Computed values

With r2SCAN+D3(BJ), we obtain for a nanosheet of SnHgSe2 (bilayer, 0° twist, Se at the hollow site) an a of 4.210 Å, a mean nearest-neighbour (NN) spacing of 2.674 Å, a height difference Δz between the highest and lowest atoms of 13.10 Å and a center-to-center interlayer distance of 8.040 Å. In experiments on Ti2GaC (P63/mmc), a = 3.07, c = 13.52 Å (MAX phase). Calculations on MAX-phase Ti2GaC with DFT (r2SCAN) yield an a of 3.071 Å, a c of 13.36 Å, a mass per unit volume of 5.400 g/cc, a mean nearest-neighbour (NN) spacing of 2.288 Å and an average distance from C to its 6 nearest neighbors of 2.110 Å. Experimentally, ZrSe2 (hexagonal, P-3m1) has a density of 5.48 g/cm³. With r2SCAN+rVV10, we obtain for zirconium diselenide in R3m, No. 160 an a of 3.693 Å, a c of 19.48 Å, a mass per unit volume of 5.394 g/cc, a mean nearest-neighbour (NN) spacing of 2.711 Å and an average distance from Zr to its 6 nearest neighbors of 2.712 Å. With DFT (PBEsol), we obtain for BiTeSe in C2/m an a of 15.05 Å, a b-axis lattice constant of 4.298 Å, a c of 5.837 Å, a mass per unit volume of 7.344 g/cc, a mean nearest-neighbour (NN) spacing of 2.821 Å and an angle β between the conventional lattice vectors a and c of 95.57 °. With hybrid DFT (HSE06), we obtain for full-Heusler Fe2TiGe in Fm-3m, No. 225 an a of 5.714 Å, a mass per unit volume of 8.266 g/cc, a mean nearest-neighbour (NN) spacing of 2.474 Å and an average distance from Ge to its 8 nearest neighbors of 2.474 Å. With rev-vdW-DF2, we obtain for a nanosheet of PbZnSe2 an a of 4.048 Å, a mean nearest-neighbour (NN) spacing of 2.603 Å and a height difference Δz between the highest and lowest atoms of 4.893 Å. With DFT (PBEsol), we obtain for PtSn4-type IrSn4 an a of 6.312 Å, a b-axis lattice constant of 11.46 Å, a c of 6.254 Å, a mass per unit volume of 9.794 g/cc, a mean nearest-neighbour (NN) spacing of 2.739 Å and an average distance from Sn to its 9 nearest neighbors of 3.100 Å. With DFT (r2SCAN), we obtain for LaNiSnSi in Cmcm, No. 63 an a of 4.305 Å, a b-axis lattice constant of 17.77 Å, a c of 4.348 Å, a mass per unit volume of 6.879 g/cc, a mean nearest-neighbour (NN) spacing of 2.612 Å and an average distance from Si to its 4 nearest neighbors of 2.378 Å. In the lab, DyCuOSe (P4/nmm) shows a = 3.886 Å. Calculations on DyCuOSe in P4/nmm with DFT (PBEsol) yield an a of 3.857 Å, a c of 8.576 Å, a mass per unit volume of 8.355 g/cc, a mean nearest-neighbour (NN) spacing of 2.351 Å and an average distance from Se to its 4 nearest neighbors of 2.474 Å. Calculations on RhAuIn4 in P4/mmm, No. 123 with DFT (r2SCAN) yield an a of 4.506 Å, a c of 6.583 Å, a mass per unit volume of 9.432 g/cc, a mean nearest-neighbour (NN) spacing of 2.756 Å and an average distance from In to its 10 nearest neighbors of 3.049 Å. With DFT (PBEsol), we obtain for MgPbBi2 in P4/mmm an a of 4.036 Å, a c of 6.945 Å, a mass per unit volume of 9.534 g/cc, a mean nearest-neighbour (NN) spacing of 3.263 Å and an average distance from Mg to its 10 nearest neighbors of 3.309 Å. With DFT (r2SCAN), we obtain for TaMo4 in I4/m, No. 87 an a of 7.114 Å, a c of 3.181 Å, a mass per unit volume of 11.65 g/cc, a mean nearest-neighbour (NN) spacing of 2.743 Å and an average distance from Ta to its 8 nearest neighbors of 2.776 Å.